Simulation summary

Mg4Te3Se [P-43m] was studied in HSE, where its computed bandgap equals 2.89 eV. Zr2Ti2NbN5 (zirconium titanium niobium nitride) [Immm, #71] ((100) plane strained biaxially by +3%) was studied in GGA-PBEsol, where its density of electronic states g(E) within roughly 0.2 eV on either side of the Fermi level equals 0.386 states/eV per atom, its E_strained − E_unstrained equals 30.32 meV atom⁻¹ and its direction-averaged in-plane stress σip (positive for tension) equals 15.26 GPa. Within GGA-PBEsol, ordered Si3.5Ge0.5C3 [Cm, #8] (P = 2 GPa) is found to have a density of electronic states g(E) within roughly 0.4 eV on either side of the Fermi level of 0.161 states/eV per atom. Within GGA-PBEsol, ordered CdS0.5Se0.5 [Pmn2_1, #31] (remark: without LO-TO splitting) is found to have a highest phonon wavenumber at q = 0 (without LO–TO splitting) of 284 1/cm. Within GGA-PBEsol, Te4Se5 [P1, #1] ((100) plane strained biaxially by -0.75%) is found to have an E_strained − E_unstrained of 0.643 meV atom⁻¹ and a direction-averaged in-plane stress σip (positive for tension) of -0.473 GPa. MnCoPt3Fe3 [P-4m2] was studied in GGA-PBE, where its atomic volume equals 13.6 Å³ per atom. Within GGA-PBEsol, In2GaAs3 (indium gallium arsenide) [P3m1, #156] ((0001) plane strained biaxially by +1.5%) is found to have a min. optical phonon freq. at Γ (imag. as negative) of 38.73 1/cm. Ga4Al4P7As [P3m1, #156] (+0.5% strain applied along the [0001] axis) was studied in GLLB-SC, where its directionally averaged hole effective mass (harmonic mean) equals 0.310 m0. Within LAK, HfZrO4 [P-4m2] (+3.6% biaxial strain in the (001) plane, other dimensions held) is found to have a computed bandgap of 4.29 eV. K2TaNbO6 (potassium tantalum niobium oxide) [Fm-3m, #225] was studied in GGA-PBE (remark: doubtful: it includes the strain energy of another functional's geometry), where its enthalpy of formation equals -2.57 eV atom⁻¹. Experimentally, PbTiO3 (P4mm) has a formation enthalpy of -1191 kJ/mol (single crystal, 298 K, Knudsen effusion mass spectrometry with DSC heat capacities). cubic perovskite lead titanium oxide was studied in r²SCAN, where its enthalpy of formation equals -2.56 eV atom⁻¹. Na2La2Si3O10 [I4/mmm] was studied in r²SCAN, where its directionally averaged hole effective mass (harmonic mean) equals 1.284 m0. Experimentally, unstrained SiC (α, wurtzite, P63mc) has an electron mass of 0.6 m_e. 8H-SiC [P63mc] (+1.5% biaxial strain in the (0001) plane) was studied in GFN1-xTB (tight binding), where its electron band mass equals 0.55 m0. the Ta-Ru-Co-Al compound TaRuCoAl [P4mm, #99] was studied in GGA-PBE, where its atomic volume equals 14.1 Å³ per atom. Within GGA-PBEsol, the Au-Bi compound AuBi4 [P4/nbm, #125] is found to have an electronic DOS g(EF) of 0.689 states/eV per atom. Ge6SSe2Te3 [C2, #5] (+1% equibiaxial strain in (001), other strain components zero) was studied in MACE-MPA-0 (machine-learned potential), where its E_strained − E_unstrained equals 1.107 meV atom⁻¹ and its direction-averaged in-plane stress σip (positive for tension) equals 0.681 GPa. HfMoSi (hafnium molybdenum silicide) [F-43m, #216] was studied in r2SCAN+rVV10 (remark: doubtful: it includes the strain energy of another functional's geometry), where its enthalpy of formation equals 0.42 eV atom⁻¹. A freestanding sheet of ScSb3Se2Te4 (uniaxially strained in-plane by +1.2%, normal to a shortest lattice vector) was studied in GGA-PBE (remark: doubtful), where its electron affinity (EA) equals 4.08 eV. Sn4S2SeTe [Pm, #6] (cell parameters taken from Ge4S2SeTe) was studied in rev-vdW-DF2, where its density of electronic states g(E) within roughly 0.2 eV on either side of the Fermi level equals 0.076 states/eV per atom. Within r²SCAN, HfW7N8 (hafnium tungsten nitride) [Cmmm, #65] is found to have a density of 15.49 g/cc, a mean nearest-neighbour (NN) spacing of 2.105 Å, a unit cell dimension a of 6.600 Å, a lattice constant b of 17.86 Å, a c-axis length of 2.868 Å and an average nearest-neighbor distance at the 6-coordinate W site of 2.221 Å. Experiment gives VB2 (P6/mmm) at ambient pressure a volume of 7.82 Å³/atom (diffraction). Within GGA-PBEsol, VB2 (vanadium diboride) [P6_3/mmc, #194] (P = 8 GPa) is found to have an atomic volume of 8.0 Å³ per atom. the Fe-Co-Ni compound FeCoNi [P3m1, #156] was studied in LDA, where its density of electronic states g(E) within roughly 0.2 eV on either side of the Fermi level equals 1.295 states/eV per atom, its ⟨vF⟩ equals 2.353 10⁵ m/s, its spin polarisation near the Fermi level equals -65.54 % and its largest on-site spin moment equals 2.446 μB. Within PET-OMat-S+D3(BJ) (machine-learned potential), ordered MgSe0.8Te0.2 [I-4m2, #119] is found to have a C44 of 19.04 GPa, a Poisson's ratio (Hill) of 0.366, a longitudinal sound speed in the polycrystalline material of 4.321 km s⁻¹, a transverse elastic wave velocity in the polycrystal of 1.987 km s⁻¹ and a θD from the mean sound velocity of 221.7 K. Experimentally, unstrained Y2Mn2O7 (Fd-3m) has a saturation moment per atom of 0.4818 μB (powder, 5 K, magnetization versus field). pyrochlore Y2Mn2O7 (-1.5% strain applied along the [001] axis) was studied in GGA-PBEsol, where its magnetic moment equals 0.55 μ_B/atom.